Computed values

## magnesium metasilicate (MgSiO3), film with its surfaces parallel to the (100) planes, about 10 Å thick (on the ordered crystal's own axes), with Sn for the outermost Si
HSE06@PBE results
theoretical smallest direct gap: 4.181 eV

## Br2KTl (P-3m1)
HSE06@PBE results
theoretical smallest direct gap: 3.969 eV

## ordered Hf0.5Ti0.5CoSb (R3m), (11-20) facet, 4.2 Å film
HSE06 results
remark: doubtful: the step to a band edge, which was taken from another method's bands, may not hold here
theoretical smallest direct gap: 0.840 eV

## GaIn2Se3 (P1), nanosheet, 1 layer
HSE06@PBE results
theoretical smallest direct gap: 2.535 eV

## CuPt-ordered InP0.5As0.5 (R3m)
r2SCAN results
theoretical smallest direct gap: 0.565 eV

## BrIn2P (Pmn21), (100) facet, 6.2 Å film
HSE06@PBE results
theoretical smallest direct gap: 0.645 eV

## ordered AlP0.25As0.75 (Cm)
PBE0@PBE results
theoretical smallest direct gap: 3.142 eV

## gallium(II) sulfide (GaS) (R-3m), nanosheet, 3 layers
PBE0+D3(BJ)-ATM results
theoretical smallest direct gap: 3.503 eV
experiment: GaS (3-layer polytype, R-3m): band gap 2.55 eV (film, room-temperature photoluminescence)